crystal  space group  case  theory  remark  net moment [μB per atom]  experiment
AlMn₂Sb  P2₁  +1.6% biaxial strain in the (100) plane, other dimensions held  PBE  -  1.09  -
Co₂SiWO₇  Cm  -  PBEsol  -  0.55  -
NiCo₂Fe  P4/mmm  -  WC  -  1.62  -
Ni₈PtCoFe₂  Amm2  -3.6% uniaxial strain along [001], other dimensions held  PBEsol  -  1.01  -
copper manganese tin selenide  I4̄2m  on the lattice of Cu2MnSnS4  PBEsol  -  0.57  -
SnAl₃Co₂  Fd3̄m  -  PBE  -  0.00  -
NaAg4CrO4  Pmmn  -  PBE+U  -  0.29  -
nickel difluoride  -  freestanding sheet  TPSS  -  0.67  -
Fe₂Bi₂SrO₇  R32  -  r2SCAN  -  0.00  -
Os₂In₂O₇  Fd3̄m  on the lattice of Bi2Os2O7  PBEsol  -  0.14  -
CuAgCo  Imm2  at 3 GPa  PBEsol  -  0.56  -
Cu₄PtPdCo₂  P4mm  at 5 GPa  PBEsol  -  0.48  -
TiHfBaEuO₆  F4̄3m  -1% biaxial strain in the (001) plane  PBE  -  0.70  -
TaCrC₂  P4/mmm  -  r2SCAN  -  0.62  -
MgMnGe2O6  C2/c  -  PBE+U  -  0.00  -
VTiHf₂O₈  P2  +2.4% uniaxial strain along [010], other dimensions held  PBEsol  -  0.08  -
GaCoCr₂  Fm3̄m  at 6 GPa  RPBE  -  1.45  -
PtVSe₄  P2/m  -  LAK  -  0.22  -
TaVO₄  R3̄m  -  PBE  -  0.33  -
RuHfSnPbO₆  F4̄3m  -  PBEsol  doubtful  0.20  -
AlFe₂Mn  I4/mmm  +1.5% biaxial strain in the (100) plane  PBE  -  0.00  unstrained AlFe2Mn (Fm-3m): saturation moment per atom 0.3425 μB (2 K, spontaneous magnetization)
silver iron oxide  Cmcm  +2% uniaxial strain along [100]  vdW-DF-C09  -  0.00  -
CaCrAl9  P63/mmc  -  PBE  -  0.16  -
Fe2AlO4  R3m  -  PBE+U  -  0.07  -